Task: estimate the DFT-PBEsol result for Nd5NSe4 (C2/m).
Answer: crystallographic density D_x 7.34 g cm⁻³, energy above the convex hull of competing phases 32 meV/atom and density of states at the Fermi level 0.35 per eV per atom

Q: What does DFT-r2SCAN give for the (01-15) surface plane of boron carbide (B13C2)?
A: The surface energy per unit area is 2.8 J/m².

Q: What does r2SCAN+U, at the ground state's structure give for YAlO3 (Ia-3) (site: Y1)?
A: The estimated depth of the Ce³⁺ 5d level below the conduction band edge is 0.72 eV.

Q: What does the study of doping limits (r2SCAN, against HSE06's band edges) give for MgCd2ZnTe4 (I-4)?
A: The E_F − E_V at the p-type doping limit is -0.08 eV and the E_C − E_F at the n-type doping limit is -0.05 eV.

Q: What does r2SCAN+U give for the (010) surface of VMoO2 (Pc)?
A: The H2O adsorption energy at a metal or metalloid cation site is -1.02 eV, the NH3 adsorption energy at a metal or metalloid cation site is -1.13 eV and the E_ads(H2O) − E_ads(NH3) on a metal or metalloid ion is 0.11 eV.

Q: What does DFT-r2SCAN give for CoAu7Bi4Sb12 (R-3) (remark: the magnetic order is undecided)?
A: The magnetization M is 0.0 Bohr magnetons per atom.

Task: estimate the a hybrid's calculation of manganese's light (HSE06 ΔSCF on r2SCAN+U's structure, scaled to measurement) result for ilmenite-type MgGeO3.
Answer: Mn²⁺ emission energy 1.82 eV

Q: What does DFT-r2SCAN give for PdAg4Au7 (P-3m1)?
A: The volume is 17 Å³ per atom.

Task: estimate the DFT-r2SCAN result for W7Re2B4C7 (P3m1).
Answer: G 295 GPa and Young's modulus of elasticity 707 GPa

Q: What does r2SCAN, against HSE06's band edges give for a Co_i center in Be2Al3PN6 (P31m)?
A: The donor CTL below the CB minimum is 2.96 eV, the acceptor level position above E_v is 4.08 eV and the trap depth of the deepest defect level, relative to the nearest band edge is 2.96 eV.

Task: estimate the DFT-r2SCAN result for a H_i center in LuMg7 (P-43m).
Answer: binding energy of a single interstitial H atom 0.95 eV, partial atomic volume of a single added H atom 1.7 Å³ and ΔM_tot of the cell on adding one H atom 0.00 μB

Q: What does r2SCAN+rVV10 give for MnIn17Ga18As35Se (Pm)?
A: The Young's modulus of elasticity is 90 GPa.

Q: What does r2SCAN+U give for Mn15Si17O48 (P1)?
A: The G is 47 GPa and the Young's modulus of elasticity is 120 GPa.

Task: estimate the r2SCAN+U result for La5Bi3O12 (P212121).
Answer: volume 18 Å³ per atom

Q: What does r2SCAN+rVV10 give for Sr3AlN3 (P63/m)?
A: The bulk modulus K is 68 GPa.

Q: What does DFT-r2SCAN give for GaVO4 (Cmcm)?
A: The crystallographic density D_x is 4.46 g cm⁻³, the energy above the convex hull of competing phases is -15 meV/atom and the cohesive energy E_c is 5.48 eV/atom.

Task: estimate the DFT-r2SCAN result for BiNb11Te16 (Pm).
Answer: crystallographic density D_x 7.03 g cm⁻³, energy above the convex hull of competing phases 70 meV/atom, cohesive energy E_c 4.37 eV/atom and density of states at the Fermi level 0.45 per eV per atom

Task: estimate the r2SCAN+rVV10 result for Ge4SeS3 (P-1).
Answer: theoretical band gap E_g 1.2 eV

Task: estimate the DFT-HSE06 result for SrHfN2 (P63/mmc).
Answer: theoretical smallest valence-to-conduction band separation at the same k-point 2.03 eV and theoretical E_gap with SO coupling 1.44 eV

Q: What does DFT-r2SCAN give for PtIn (C2/m)?
A: The G is 49 GPa and the Young's modulus of elasticity is 131 GPa.

Q: What does DFT-r2SCAN give for Be3GaAlSi6O18 (P-31c)?
A: The magnetization M is 0.0 Bohr magnetons per atom.

Task: estimate the r2SCAN+rVV10 result for SiOS3 (P1).
Answer: bulk modulus K 12 GPa

Q: What does r2SCAN+rVV10 give for CuGeSbTe (P3m1)?
A: The magnetization M is 0.0 Bohr magnetons per atom.

Q: What does DFT-r2SCAN give for NbNF (Imma)?
A: The magnetization M is 0.0 Bohr magnetons per atom.